DFT results

* KCN (Cc), (010) surface, 6.5 Å film: r²SCAN ionization potential 6.2 eV
* SnGaZn2Pd4 (P4/mmm), neutral Va(Zn) defect (14-fold site), 32-atom cell, from the pure elements: HSE (remark: doubtful: it includes the strain energy of another functional's geometry) defect formation energy 0.9 eV
* rhombohedral CuLaO3: HISS+SOC density of states within about 0.4 eV of the Fermi level 0.167 states/eV per atom
* GaRhZr (P-62m), Sc(Zr) defect, 16.7% Sc: LDA (VWN) (remark: doubtful: the cell's symmetry or starting geometry may have kept it from a lower structure) density of states within about 0.4 eV of the Fermi level 0.633 states/eV per atom
* FeY2C2 (001) (C2/m), 22.5 Å film: HSE12s density of states within about 0.2 eV of the Fermi level 0.284 states/eV per atom, spin polarisation near the Fermi level -16.46 %, largest spin moment on one atom 2.524 μB
* In2Ga2Se3Te, neutral Se vacancy (site 3 of 3) in a sheet, 32-atom cell: r²SCAN height between the outermost atoms 5.230 Å, mean outward shift of the defect site's first shell of neighbours -0.292 Å, largest shift of a host atom 0.397 Å
* CaMg2Au3 (P4/mmm): WC density of states within about 0.4 eV of the Fermi level 0.376 states/eV per atom
* W6NbTa (P4/mmm): GGA-PBEsol density of states within about 0.4 eV of the Fermi level 0.407 states/eV per atom
* NiI3 (P321): HSE (remark: doubtful) density of states within about 0.4 eV of the Fermi level 0.438 states/eV per atom, spin polarisation near the Fermi level -38.43 %, largest spin moment on one atom 1.352 μB
* Ca3Mg2Ag (P4/mmm): PET-OMat-S (machine-learned potential) (remark: without LO-TO splitting) top optical phonon 196 cm⁻¹
* Al3Y9N2 (P-3m1), neutral N(i) defect, 28-atom cell, from the pure elements: GGA-PBEsol defect formation energy -4.6 eV
* Ru2YGeSi (100) (I4mm), 6.2 Å film: optB88-vdW density of states within about 0.2 eV of the Fermi level 0.691 states/eV per atom
* Rb2NaAsF6 (Fm-3m), neutral As vacancy, 40-atom cell: MS1 net spin moment of the cell 1 μB, largest spin moment on one atom 0.280 μB
* Zn4CdMgTe6 (P3m1), neutral Va(Cd) defect, 48-atom cell, from the pure elements: r²SCAN+SOC (remark: doubtful: it includes the strain energy of another functional's geometry) defect formation energy 2.2 eV
* Pb4SSe3 (Pmm2): r²SCAN+rVV10 calculated widest gap near the Fermi level 0.492 eV, calculated gap between filled and empty levels 0.492 eV
* MnVCa2O7 (Cm), neutral Va(O) defect (site 3 of 5), 33-atom cell, from the pure elements: r²SCAN+rVV10 (remark: doubtful: it includes the strain energy of another functional's geometry) defect formation energy 2.3 eV
* FeRb2I4 (P21), neutral Va(I) defect (site 3 of 4), 28-atom cell, from the pure elements: GGA-PBEsol defect formation energy 2.1 eV
* SnPbCa2O6, thin (010)-oriented layer, about 12 Å thick (on the ordered crystal's own axes), with Se for the outermost O: GGA-PBEsol electron affinity 5.5 eV
* ScSeCl, neutral Va(Sc) defect in a sheet, 36-atom cell: LDA net spin moment of the cell 1 μB, largest spin moment on one atom 0.584 μB
* ScBiSb2Se6 (Cm): SG4 (remark: doubtful: it includes the strain energy of another functional's geometry) energy of formation -0.6 eV per atom
* SnGe4Si (Cm), (010) surface, 6.1 Å film, hydrogen-capped: HSE distance between the film's outermost nuclei other than H 4.173 Å, shortest distance between two atoms other than H 2.392 Å
* beta-MoMgO4, Zr(Mo) defect (site 1 of 2), 1 in 4: HSEsol calculated widest gap near the Fermi level 2.240 eV, calculated gap between filled and empty levels 2.001 eV, net spin moment of the cell 2 μB, largest spin moment on one atom 0.822 μB [observed: undoped MoMgO4 (C2/m): band gap = 4.97 eV (single crystal, optical absorption edge)]
* TaCuAl6 (P4/mmm), neutral O interstitial, 32-atom cell: r²SCAN largest shift of a host atom 0.389 Å
* Zr2Ba3O6 (I4/mmm), neutral Va(Ba) defect (8-fold site), 33-atom cell, from the pure elements: GGA-PBEsol defect formation energy 2.3 eV
* SnGe4 (Cm), neutral Va(Ge) defect (site 6 of 8), 30-atom cell, Ge-rich: HSE (remark: doubtful: it includes the strain energy of another functional's geometry) defect formation energy 2.4 eV
* Al4Cu3PtLa2 (C222), Pb(Al) defect (site 2 of 3), 1 in 12: r²SCAN lattice constant a 6.099 Å, lattice constant b 6.104 Å, lattice constant c 10.34 Å, mean distance from the doped site to its 4 nearest neighbours 2.676 Å, change in volume per atom 1.966 %
* AgMgBa (100) (P4/nmm), 4.7 Å film: HSE calculated band gap 0.0 eV
* CoRh (P3m1): GGA-PBEsol energy of formation 0.1 eV per atom
* KGeVCl6 (11-20) (P312), 9.8 Å film: r²SCAN+rVV10 ionization potential 6.0 eV
* Co4FeCr3 (Fmm2): EV93 density of states within about 0.4 eV of the Fermi level 1.065 states/eV per atom
* Co2FeAl (Fm-3m), Pt substituting for Co, 1 in 16: r²SCAN substitution energy -0.9 eV
* AlPd4Sc5, thin (101)-oriented layer, about 10 Å thick ({510} on the underlying cubic axes): HSE density of states within about 0.2 eV of the Fermi level 0.517 states/eV per atom